Calculated properties

Calculations on Ni at the Cu position (NiCu) in Cu3InO2 (R-3m) (substitution level 1/12) with GGA-PBEsol yield a unit cell dimension a of 5.658 Å, a c-axis lattice parameter of 9.751 Å, a mean dopant-site bond length (CN = 2) of 1.822 Å and a volume change per atom of -2.388 %.
Calculations on CrB-type NbB with GGA-PBEsol yield a unit cell dimension a of 3.277 Å, a b lattice parameter of 8.692 Å and a c-axis lattice parameter of 3.152 Å. As measured, it has a = 3.297, b = 8.722, c = 3.165 Å (on the paper's own axes).
Calculations on Sb substituting for Si (next to 4 Si) in Si3C (P-4m2) (8.33% Sb) with r²SCAN yield a unit cell dimension a of 3.473 Å, a c-axis lattice parameter of 5.061 Å, a mean dopant-site bond length (CN = 4) of 2.470 Å and a volume change per atom of 3.893 %.
Calculations on LiI (Fm-3m) with GGA-PBE yield a unit cell dimension a of 6.017 Å, a ρ_calc of 4.081 g/cm³, an average nearest-neighbor distance of 3.009 Å and a shortest interatomic contact of 3.009 Å. When it is measured, a = 6 Å (rock salt, X-ray diffraction) and the density is 4.06 g/cm³ (B1).
Calculations on InGaBi2 (P-4m2) with DFT-LDA yield a unit cell dimension a of 4.685 Å, a c-axis lattice parameter of 4.901 Å, a ρ_calc of 9.301 g/cm³, an average nearest-neighbor distance of 3.006 Å and a shortest interatomic contact of 3.006 Å.
Calculations on As at the S position (AsS) (next to 1 Mo and 2 Ta) in MoTaS4 (Pmmn) (substitution level 1/16) with r2SCAN+D3(BJ) yield a unit cell dimension a of 3.259 Å, a b lattice parameter of 12.24 Å, a c-axis lattice parameter of 5.641 Å, a mean dopant-site bond length (CN = 3) of 2.579 Å and a volume change per atom of 0.474 %.
Calculations on Cu at the Zn position (CuZn) in ZnCdS2 (R3m) (substitution level 1/7) with GGA-PBEsol yield a unit cell dimension a of 3.934 Å, a c-axis lattice parameter of 19.48 Å, a mean dopant-site bond length (CN = 4) of 2.310 Å and a volume change per atom of -0.919 %.
With GGA-PBEsol, we obtain for O at the N position (ON) (site 6 of 8) in Ge3Si3N8 (Pm) (x_O = 12.5%) a unit cell dimension a of 7.726 Å, a b lattice parameter of 3.022 Å, a c-axis lattice parameter of 7.910 Å, a mean dopant-site bond length (CN = 3) of 1.912 Å and a volume change per atom of 1.351 %.
Calculations on Ga at the Ge position (GaGe) in PdIrGe (P4/nmm) (substitution level 1/8) with r²SCAN yield a unit cell dimension a of 3.899 Å, a c-axis lattice parameter of 6.231 Å, a mean dopant-site bond length (CN = 5) of 2.504 Å and a volume change per atom of 0.002 %.
With GGA-PBEsol, we obtain for Cd at the Ga position (CdGa) in GaAgTe2 (I-42d) (substitution level 1/8) a unit cell dimension a of 6.286 Å, a c-axis lattice parameter of 12.16 Å, a mean dopant-site bond length (CN = 4) of 2.768 Å and a volume change per atom of 0.676 %.
Calculations on Al at the Cd position (AlCd) (next to 3 Se and 1 Te) in Cd4SSeTe2 (R3m) (substitution level 1/16) with r²SCAN yield a unit cell dimension a of 4.440 Å, a c-axis lattice parameter of 43.40 Å, a mean dopant-site bond length (CN = 4) of 2.526 Å and a volume change per atom of -0.524 %.
With GGA-PBE, we obtain for Ga at the Cd position (GaCd) (site 2 of 3) in CdHgS2 (Cm) (substitution level 1/9) a unit cell dimension a of 15.57 Å, a b lattice parameter of 4.209 Å, a c-axis lattice parameter of 10.04 Å, a mean dopant-site bond length (CN = 4) of 2.357 Å and a volume change per atom of -0.182 %.
Calculations on cubic RbCdF3 (Pm-3m) with r²SCAN yield a unit cell dimension a of 4.429 Å. Measurements on RbCdF3 (Pm-3m) find a = 4.398 Å.
Calculations on B substituting for C (site 1 of 3) in Si2CGe (Cm) (16.7% B) with DFT-LDA yield a unit cell dimension a of 11.59 Å, a b lattice parameter of 3.332 Å, a c-axis lattice parameter of 10.06 Å, a mean dopant-site bond length (CN = 4) of 1.975 Å and a volume change per atom of 0.852 %.
Calculations on B at the C position (BC) (site 4 of 4) in Si2C3 (I-4m2) (x_B = 8.33%) with GGA-PBE yield a unit cell dimension a of 2.986 Å, a c-axis lattice parameter of 21.85 Å, a mean dopant-site bond length (CN = 4) of 1.933 Å and a volume change per atom of 2.005 %.
Calculations on Fe substituting for Ni (site 1 of 3) in Pt2Ni5 (R-3m) (5% Fe) with GGA-PBEsol yield a unit cell dimension a of 2.613 Å, a c-axis lattice parameter of 42.93 Å, a mean dopant-site bond length (CN = 12) of 2.572 Å and a volume change per atom of 0.228 %.
With GGA-PBE, we obtain for Sb at the Pb position (SbPb) (next to 4 S and 2 Te) in Pb6S3SeTe2 (P2/m) (substitution level 1/12) a unit cell dimension a of 7.623 Å, a b lattice parameter of 4.426 Å, a c-axis lattice parameter of 10.78 Å, a mean dopant-site bond length (CN = 6) of 2.938 Å and a volume change per atom of -0.120 %.
Calculations on AlGa2InSb4 (Cm) with GGA-PBE yield a unit cell dimension a of 14.83 Å, a b lattice parameter of 4.471 Å, a c-axis lattice parameter of 7.746 Å, a ρ_calc of 5.045 g/cm³, an average nearest-neighbor distance of 2.709 Å and a cell angle beta (conventional cell) of 100.0 degrees.
With GGA-PBEsol, we obtain for HfBaO2 (R3m) a unit cell dimension a of 3.653 Å, a c-axis lattice parameter of 20.39 Å, a ρ_calc of 7.355 g/cm³, an average nearest-neighbor distance of 2.146 Å and a shortest interatomic contact of 1.954 Å.
With GGA-PBEsol, we obtain for Pb at the Al position (PbAl) in Al2GaYN4 (P-42m) (substitution level 1/8) a unit cell dimension a of 4.663 Å, a c-axis lattice parameter of 4.726 Å, a mean dopant-site bond length (CN = 4) of 2.340 Å and a volume change per atom of 3.776 %.
With GGA-PBE, we obtain for F at the O position (FO) (4-fold site) in M'-type TaYO4 (substitution level 1/16) a unit cell dimension a of 5.181 Å, a b lattice parameter of 5.539 Å, a c-axis lattice parameter of 5.342 Å, an average nearest-neighbor distance at the doped site of 2.178 Å and a volume change per atom of 0.889 %.
With GGA-PBE, we obtain for Mg6HgSn (P4/mmm) a unit cell dimension a of 4.413 Å and a c-axis lattice parameter of 9.100 Å.
With GGA-PBE, we obtain for zinc-blende HgSe (F-43m) a unit cell dimension a of 6.271 Å, a ρ_calc of 7.530 g/cm³, an average nearest-neighbor distance of 2.715 Å and a shortest interatomic contact of 2.715 Å. When it is measured, a = 6.084 Å (zincblende, 298 K) and the density is 8.22 g/cm³ (zincblende).
Calculations on RbCuTiN2 (P-4m2) with GGA-PBEsol yield a unit cell dimension a of 3.565 Å, a c-axis lattice parameter of 6.423 Å, a ρ_calc of 4.575 g/cm³, an average nearest-neighbor distance of 2.188 Å and a mean separation ⟨d⟩ between nitrogen and its 4 closest neighbors of 2.011 Å.